Q: What does DFT-HSE06 give for SnPbSi2O8 (P2/m)?
A: The calculated minimum direct energy gap is 2.529 eV.

Task: estimate the DFT-PBEsol result for VRuPtAu (Pmmm).
Answer: net magnetization 0.12 Bohr magnetons per atom

Q: What does DFT-PBEsol give for ordered Hg0.8Zn0.2S0.2Te0.8 (Cm, monoclinic)?
A: The V/N is 31.0 Å3/atom.

Experiment gives InGaS3 (P61) a band gap of 2.73 eV (imaging spectroscopic ellipsometry).
Q: What does DFT-PBEsol give for InGaS3 (P6_3/mmc, hexagonal)?
A: The calculated Eg is 0.00 eV.

Q: What does Stillinger-Weber (force field) give for ordered Hg0.25Zn0.75Te (Pmm2, orthorhombic)?
A: The compression modulus is 50 GPa.

Task: estimate the DFT-r2SCAN result for Hg3Cd3SeTe5 (P3m1, trigonal) (remark: without LO-TO splitting).
Answer: highest optical phonon frequency at Γ 178 1/cm

Q: What does DFT-r2SCAN give for Ru3P2 (P-3m1, trigonal) (remark: without LO-TO splitting)?
A: The highest optical phonon frequency at Γ is 415 1/cm.

Q: What does DFT-PBEsol give for orthorhombic indium vanadate ((100) plane strained biaxially by -0.75%)?
A: The lowest Γ-point phonon frequency excluding acoustic modes (imaginary reported as negative) is 100.9 1/cm, the average ε∞ is 4.183 and the mean long-wavelength refractive index is 2.045.

Q: What does PBEsol+D3 give for CsKPbF6 (P3m1, trigonal) ((0001) plane strained biaxially by -1%)?
A: The elastic strain energy is 0.624 meV per atom and the avg. in-plane stress (+ = tension) is -0.502 GPa.

Q: What does DFT-PBEsol give for HgF2 (mercuric fluoride) (Pnma, orthorhombic) (remark: without LO-TO splitting)?
A: The highest optical phonon frequency at Γ is 367 1/cm.

Task: estimate the DFT (LDA) result for Heusler TiFe2Sn.
Answer: density of states within about 0.4 eV of the Fermi energy 0.565 states/eV per atom

Task: estimate the PET-OMAD-S (machine-learned potential) result for Ta3W5 (I-4m2, tetragonal).
Answer: G_Hill 85.47 GPa, isotropic Young's modulus in the Voigt–Reuss–Hill (VRH) scheme 230.1 GPa, elastic stiffness constant C11 363.3 GPa, elastic stiffness constant C12 191.9 GPa, elastic stiffness constant C13 193.7 GPa and elastic stiffness constant C33 356.3 GPa